According to SOGGA, KAu₂PSe₄ [I222, No. 23] (at 1.5 GPa) (remark: without LO-TO splitting) has a highest-frequency Γ mode without LO–TO splitting of 417 cm^-1.

According to r2SCAN meta-GGA, NaIrS₂ (sodium iridium sulfide) [R3m, No. 160] has a volumetric mass density of 6.388 g/cm^3, a mean nearest-neighbour (NN) spacing of 2.523 Å, a cell parameter a of 3.634 Å, a lattice parameter c of 19.05 Å and a Na-site bond length averaged over the 16 nearest neighbours of 3.361 Å.

At the GGA-PBEsol level, Cs₂NaAlBr₆ (cesium sodium aluminum bromide) [Fm-3m, No. 225] (remark: doubtful) shows a harmonic mean of the directional hole effective masses of 1.170 m_e.

At the GGA-PBEsol level, WSi2 [Fmmm] shows a density of states within about 0.4 eV of the Fermi energy of 0.128 states/eV per atom.

At the DFT-LDA level, PbHg₅Se₂Te₄ [Cm, No. 8] (at 2 GPa) (remark: doubtful: the gap is so narrow that the bands may be crossed or inverted) shows a theoretical band-gap energy of 0.05 eV.

According to GGA-PBEsol, TaB4 [P63/mmc] has a density of states within about 0.2 eV of the Fermi energy of 0.253 states/eV per atom.

At the HSEsol level, CuAu-ordered GaAlN2 [P-4m2] (+2.25% shear strain between [100] and [001]) shows a theoretical minimum direct band gap of 4.090 eV.

At the HSE06 hybrid DFT level, the Ni-Cu-Al compound NiCu₂Al [P4/mmm, No. 123] shows a lowest optical-branch frequency at the BZ center (negative for an imaginary mode) of 158.8 cm^-1.

According to SevenNet-l3i5+D3(BJ) (machine-learned potential), cinnabar (HgS) (+0.75% shear strain between [0001] and [1-100]) has a lowest optical-branch frequency at the BZ center (negative for an imaginary mode) of 34.88 cm^-1.

At the r2SCAN meta-GGA level, the Cu-Ag compound CuAg [P-3m1, No. 164] shows a mean atomic volume of 14.6 Å3/atom.

At the r2SCAN+SOC level, the Hf-Ti-Pt compound HfTi₂Pt₉ [P-3m1, No. 164] shows an E_form of -0.96 eV per atom.

At the LDA (VWN) level, Nb7Au [P4/mmm] (at 8 GPa) shows a density of states within about 0.2 eV of the Fermi energy of 0.878 states/eV per atom.

At the HSE06 hybrid DFT level, SnZnS₂ (tin zinc sulfide) [R-3m, No. 166] shows an E_form of -0.45 eV per atom.

According to GGA-PBEsol, FrCsTiCl₆ (francium cesium titanium chloride) [F-43m, No. 216] has a mean atomic volume of 30.1 Å3/atom.

At the r2SCAN meta-GGA level, L12 VNi₃ [Pm-3m, No. 221] shows a cell parameter a of 3.530 Å, a volumetric mass density of 8.570 g/cm^3, a mean nearest-neighbour (NN) spacing of 2.496 Å and an average nearest-neighbor distance around Ni (CN = 12) of 2.496 Å.

At the GGA-PBEsol level, the Rh-Au-Al compound Rh₃AuAl₄ [P4/mmm, No. 123] shows a mean atomic volume of 13.8 Å3/atom.

At the HSE06 hybrid DFT level, the Ru-Cu-Zn compound RuCuZn₂ [Fm-3m, No. 225] shows a theoretical band-gap energy of 0.00 eV.

According to HISS, AuAgBr₆ (gold silver bromide) [R-3, No. 148] has a mean atomic volume of 28.9 Å3/atom.

At the HSE06 hybrid DFT level, In₃GaAlN₅ (indium gallium aluminum nitride) [R3m, No. 160] (-1.5% biaxial strain in the (10-10) plane) shows a theoretical band-gap energy of 1.34 eV.

According to GGA-PBEsol, Sc₂TeS [R3m, No. 160] (-1% biaxial strain in the (11-20) plane) (remark: without LO-TO splitting) has a highest-frequency Γ mode without LO–TO splitting of 362 cm^-1.

At the r2SCAN meta-GGA level, BaIn₂SnO₆ (barium indium tin oxide) [R3, No. 146] shows a static k value of 13.0.

According to r2SCAN meta-GGA, TiPd [P4/nmm] has an E_form of -0.54 eV per atom.

According to GGA-PBEsol, Al₄GaN₅ (aluminum gallium nitride) [Immm, No. 71] (-3.6% biaxial strain in the (001) plane) has a static k value of 18.8.

According to r2SCAN+D3(BJ), ilmenite-type MgGeO3 [R-3] has a theoretical band-gap energy of 4.85 eV. Measurements on MgGeO3 (Pbca) find an optical gap of 5.68 eV (polycrystal, 295 K, diffuse reflectance).

According to r2SCAN meta-GGA, Mn4Fe2AlPb [I4/mmm] (remark: doubtful) has an E_form of 0.09 eV per atom.

According to r2SCAN-L, half-Heusler TiCoSb (-3% uniaxial strain along [110], other dimensions held) has an E(ε) − E(0) of 13.51 meV/atom and a uniaxial stress (+ tensile, − compressive) of -8.145 GPa.

According to SevenNet-0 (machine-learned potential), cubic CsPbCl₃ has a lowest optical-branch frequency at the BZ center (negative for an imaginary mode) of 20.58 cm^-1.

At the HSEsol level, TiNbMoCu [F-43m] (-1% biaxial strain in the (001) plane) shows a theoretical band-gap energy of 0.00 eV.

According to PET-OMat-S (machine-learned potential), Pb₃SnSeS₃ [Cm, No. 8] has an E_form of -0.52 eV per atom.

At the HSE06 hybrid DFT level, CaZrNb₂B₈ (calcium zirconium niobium boride) [Immm, No. 71] shows a density of states within about 0.4 eV of the Fermi energy of 0.137 states/eV per atom.

At the GGA-PBEsol level, Ga₂AlP₂Sb [Cm, No. 8] (remark: doubtful) shows a static k value of 14.0.

According to GGA-PBEsol, SrCa₃N₂F₂ [R-3m, No. 166] has an E_form of -2.04 eV per atom.